Calculated properties

## CdHg4S5 [Imm2]
Stillinger-Weber (force field) results
cell volume per atom: 25.1 Å³/atom

## bcc iron
PW91 results
electronic density of states near the Fermi level (within about 0.2 eV): 0.967 states/eV per atom
mean carrier speed at the Fermi energy: 3.998 10⁵ m/s
spin polarization near the Fermi level: 46.75 %
maximum local spin moment: 2.202 Bohr magnetons
observed: ordered moment = 2.175 μB (α, for Fe, 300 K, spin moment)

## BaCaNb2O6 [P4/mmm]
DFT-PBE results
electronic density of states near the Fermi level (within about 0.2 eV): 0.235 states/eV per atom

## fluorite-type Al2Cu, relaxed from I4/mmm
DFT-PBEsol results
ρ_calc: 4.130 g cm⁻³
average nearest-neighbor distance: 2.485 Å
lattice constant a: 5.739 Å
closest interatomic contact involving copper: 2.485 Å
observed: Al2Cu (I4/mcm): density = 4.35 g/cm³

## BaHfO2 [R3m]
DFT-PBEsol results
calculated band gap: 0.00 eV

## MoSTe [P-3m1]
PBE+D3(BJ) results
cell volume per atom: 20.6 Å³/atom

## Mg3CdZn4O8 [Pm]
PW91 results
electron band mass: 0.22 m_e

## Pb2Si4CGe5 [P3m1]
rVV10 results
cell volume per atom: 22.8 Å³/atom

## Cs2MnNiF6 [R3m]
DFT-r2SCAN results
magnetic moment: 0.20 Bohr magnetons per atom
observed: CsMn0.5Ni0.5F3 (alloy, 6H, P63/mmc): saturation moment per atom = 0.088 μB (0 K)

## BiRuO3 [R3m]
DFT (LDA) results
cell volume per atom: 12.1 Å³/atom

## 1T-SnSSe, (0001) biaxial strain, ε = -0.5%
DFT-HSE06 results
calculated band gap: 1.41 eV
observed: SnSSe (alloy, P-3m1): band gap = 1.59 eV (nanostructure, diffuse reflectance)

## bismuth chloride [Pm-3m]
DFT-PBEsol results
remark: doubtful; without LO-TO splitting
top zone-centre optical mode: 87 cm-1

## ZrAl2Sn [Pmm2], uniaxial strain ∥ [100]: +2%
DFT-PBEsol results
electronic density of states near the Fermi level (within about 0.2 eV): 0.422 states/eV per atom
strain energy: 3.301 meV atom⁻¹
uniaxial stress (+ tensile, − compressive): 2.518 GPa

## Li2PtH4 [I4/mmm]
DFT-PBEsol results
ρ_calc: 5.549 g cm⁻³
average nearest-neighbor distance: 1.805 Å
lattice constant a: 4.729 Å
c-axis lattice parameter: 5.702 Å
mean distance between the platinum site and the 4 closest atoms: 1.648 Å

## PtPdS4, isolated sheet, +3% in-plane biaxial strain
rev-vdW-DF2 results
strain energy: 19.42 meV atom⁻¹
mean in-plane 2D stress (positive = tensile): 2.775 N/m

## rock-salt europium monoxide
LAK results
mean carrier speed at the Fermi energy: 1.368 10⁵ m/s
maximum local spin moment: 6.475 Bohr magnetons
observed: ordered moment = 6.9 μB (rock salt, for Eu)

## K2BiSbS4 [C2/m]
DFT-PBEsol results
mean distance between the potassium site and the 6 closest atoms: 3.157 Å

## ZrTi3N4 [Pm-3m], uniaxial strain ∥ [001]: +1%
RPBE results
electronic density of states near the Fermi level (within about 0.2 eV): 0.452 states/eV per atom
strain energy: 1.227 meV atom⁻¹
uniaxial stress (+ tensile, − compressive): 3.880 GPa

## AgAsSe2 [R-3m]
DFT-PBEsol results
cell volume per atom: 20.6 Å³/atom
observed: volume = 22.54 Å³/atom (diffraction)

## Fe10Bi4As [R-3m]
DFT-PBE results
calculated band gap on the k-point mesh, which may exceed the true gap (0 if below 0.1 eV): 0.00 eV

## Mn2GeMoO7 [Cm], -3% biaxial strain in the (001) plane, other dimensions held
DFT-PBEsol results
remark: doubtful
strain energy: 21.10 meV atom⁻¹

## PdNi3SiGe3 [Pm]
PET-OMat-S (machine-learned potential) results
cell volume per atom: 14.0 Å³/atom

## Ag2CuO2 [R-3m]
PET-OMat-S (machine-learned potential) results
remark: without LO-TO splitting
top zone-centre optical mode: 375 cm-1

## TiCo [Pm-3m]
DFT-PBEsol results
remark: not the ground state; doubtful
spin polarization near the Fermi level: 16.33 %

## BaSrZr2O6 [Amm2]
DFT-PBE results
cell volume per atom: 14.9 Å³/atom

## silicon-XII
PET-OMAD-S (machine-learned potential) results
cell volume per atom: 17.6 Å³/atom
observed: Si (Fd-3m): volume = 20.02 Å³/atom (diffraction)

## GaScNAs [P3m1]
DFT-r2SCAN results
electron band mass: 0.67 m_e

## MgZn2O3 [P63mc], on the lattice of CdZn2O3
MACE-MPA-0 (machine-learned potential) results
bulk modulus: 66 GPa

## La2Mn2O7 [Fd-3m]
vdW-DF-cx results
electron band mass: 1.15 m_e

## TaNbNi6 [Pmm2], (100) biaxial strain, ε = +0.75%
DFT-PBE results
longest center-to-vertex distance in the Ta coordination polyhedron: 2.658 Å
ε⊥ (normal to the (100) plane): -0.574 %

## strontium disilicide [I4/mmm]
MACE-MPA-0 (machine-learned potential) results
ΔEf: 0.07 eV/atom
observed: SrSi2 (I41/amd): formation enthalpy = -120.9 kJ/mol (298 K, Knudsen effusion mass spectrometry and weight loss)

## Al5As2Sb3 [I-4m2]
SevenNet-l3i5 (machine-learned potential) results
elastic modulus C44: 25.91 GPa